OFR2 predicts that a Ga substitutional on Cu (Ga_{Cu}) (site 2 of 3) in η2-AlCu (6.67% Ga doping) has a density of states within about 0.4 eV of the Fermi level of 0.226 states/eV per atom.
PET-OMAD-S (machine-learned potential) gives the (110) surface of TiNb (I4/mmm) (4.9 Å film) a surface energy of 1.96 J/m2.
HSE gives the (100) surface of Ba2MgAs2 (Cmc21) (9.1 Å thick layer) a calculated band gap of 1.03 eV.
HISS+SOC gives Sn2GeTe4 (C2/m) a density of states within about 0.4 eV of the Fermi level of 0.320 states/eV per atom.
HSE12s predicts that a neutral Cu monovacancy (V_{Cu}) in CuZn2Al (I4/mmm) (36-atom host supercell) has a density of states within about 0.4 eV of the Fermi level of 0.272 states/eV per atom.
GAM predicts that a neutral Cs monovacancy (V_{Cs}) in Cs2PdI2Br4 (I4/mmm) (36-atom supercell, elemental reference states) (remark: doubtful: it includes the strain energy of another functional's geometry) has a formation energy of 3.81 eV.
PET-OMAD-S (machine-learned potential) gives a Re substitutional on Cd (Re_{Cd}) in hexagonal CdSe (substituted fraction x = 1/18) a substitution energy of 4.75 eV.
TM gives Ir2CuNi (Pmm2) a density of states within about 0.4 eV of the Fermi level of 1.153 states/eV per atom.
rMS-RPBEl gives a P substitutional on Si (P_{Si}) in Zr2TaSiC4 (P3m1) (substituted fraction x = 1/4) a density of states within about 0.4 eV of the Fermi level of 0.346 states/eV per atom.
r2SCAN+D3(BJ)-ATM predicts that P substituting for S (site 2 of 2) in Cd2Zn2S3Se (Amm2) (1 in 12) has a substitution energy of 2.63 eV.
r²SCAN predicts that ordered Ta1.75Nb0.25C (P3m1) has a lattice constant a of 3.112 Å and a lattice constant c of 19.80 Å.
GGA-PBEsol predicts that a Mn substitutional on Ni (Mn_{Ni}) (site 3 of 4) in Ni4In3Bi3 (Pm) (25% Mn doping) has a density of states within about 0.4 eV of the Fermi level of 0.638 states/eV per atom, a spin polarisation near the Fermi level of -14.98 %, a net spin moment of the cell of 3.533 μB and a largest spin moment on one atom of 3.298 μB.
GGA-PBEsol predicts that a Co substitutional on Pt (Co_{Pt}) in VPt2Pd6 (Fmmm) (substituted fraction x = 1/6) has a density of states within about 0.4 eV of the Fermi level of 1.010 states/eV per atom, a spin polarisation near the Fermi level of -13.34 %, a net spin moment of the cell of 2.474 μB and a largest spin moment on one atom of 1.917 μB.
HISS gives WPt3 (Pmmn) a density of states within about 0.4 eV of the Fermi level of 0.406 states/eV per atom.
GGA-PBEsol predicts that the (110) surface of Cd2ZnSe3 (Cmc21) (8.2 Å thick layer) has an electron affinity of 4.14 eV.
HSE predicts that Zr3Ti2Pt3 (P63/mcm) has a density of states within about 0.4 eV of the Fermi level of 0.637 states/eV per atom.
rVV10 gives a sheet of CoI3 (C2/m) (1 layer) an electron affinity of 4.73 eV.
r²SCAN predicts that the (001) surface of BiO2 (C2/c) (6.6 Å thick layer) has a mean distance to the nearest neighbour of 2.101 Å, a distance between the film's outermost nuclei of 5.359 Å and a shortest distance between two atoms of 2.020 Å.
r2SCAN+D3(BJ) predicts that o-SiP2 (Pnma) has a lattice constant a of 10.11 Å, a lattice constant b of 3.434 Å and a lattice constant c of 14.03 Å.
HSE predicts that CaYPt4Sn2 (P-6m2) has a calculated band gap of 0.00 eV.
r2SCAN+SOC gives the (001) surface of Y2Hf2N3 (C2/m) (16.4 Å thick layer) (remark: doubtful: it includes the strain energy of another functional's geometry) a surface energy of 1.80 J/m2.
r²SCAN gives a neutral Mo monovacancy (v_{Mo}) in V3Mo (Fm-3m) (32-atom host supercell) a mean outward shift of the defect site's first shell of neighbours of -0.130 Å and a largest shift of a host atom of 0.130 Å.
GW (G0W0 from r2SCAN) predicts that the (10-10) surface of BaTiV2O8 (P-3m1) (9.5 Å thick layer) has a calculated smallest direct gap of 5.666 eV.
GGA-PBEsol gives CoCuSn2 (P-6m2) a volume of 17.3 Å³/atom.
r²SCAN gives a neutral Sb-on-Zn antisite defect (Sb_{Zn}) in SrZnSb2 (P4/nmm) (32-atom host supercell) (remark: doubtful) a density of states within about 0.4 eV of the Fermi level of 0.232 states/eV per atom.
GGA-PBEsol gives a neutral Zn monovacancy (V_{Zn}) in CoNiZnGe (F-43m) (32-atom supercell, elemental reference states) a formation energy of 0.69 eV.
GGA-PBEsol predicts that a (10-10)-oriented film of Sc3RuPt2 (approximately 12 Å thick, {211} in cubic notation) has a lattice constant a of 4.556 Å, a lattice constant b of 5.590 Å, a mean distance to the nearest neighbour of 2.686 Å and a height between the outermost atoms of 10.44 Å.
In experiments on BN (hexagonal (layered), P63/mmc), the smallest direct gap is 6.42 eV (film, 300 K, photocurrent excitation spectroscopy). r2SCAN+rVV10 predicts that a two-dimensional crystal of h-BN (P63/mmc) (1L) has a calculated smallest direct gap of 5.423 eV.
GGA-PBEsol predicts that the (001) surface of NiAl3 (Pnma) (9.6 Å film) has a surface energy of 1.49 J/m2.
GGA-PBEsol gives Pd2CuAl3 (P-3m1) a calculated band gap of 0.00 eV.
AM05 predicts that a neutral Na monovacancy (V_{Na}) in ordered Rb0.5Na0.5MgP (P4mm) (24-atom host supercell) (remark: doubtful: the moment doesn't fit the electron count, so bands are partly filled on this k-mesh) has a calculated widest gap near the Fermi level of 1.345 eV and a calculated gap between filled and empty levels of 0.000 eV.
mBEEF gives CuPd5AuSn (Amm2) (remark: doubtful: it includes the strain energy of another functional's geometry) a formation energy of -0.32 eV/atom.